Computed values

## krypton (Kr) (P63/mmc, #194), at 2 GPa
HSE06+D3 results
calculated minimum direct energy gap: 8.849 eV
harmonic mean of the directional hole effective masses: 1.566 mₑ
lab value: Kr (Fm-3m) at ambient pressure: optical gap = 10.17 eV (n=1 exciton in vacuum-ultraviolet absorption)

## ZnAs2Te (R3m, #160), +0.5% (0001) biaxial strain
v2-sregTM results
remark: doubtful
CBM effective mass: 0.35 mₑ

## HfVSnS6 (P3m1, #156), FM spin arrangement
r2SCAN+D3(BJ) results
net magnetic moment μ: 0.11 μ_B/atom

## NiGaSe2 (Fdd2, #43)
GGA-PBEsol results
DOS near E_F (about ±0.4 eV): 0.667 states/eV per atom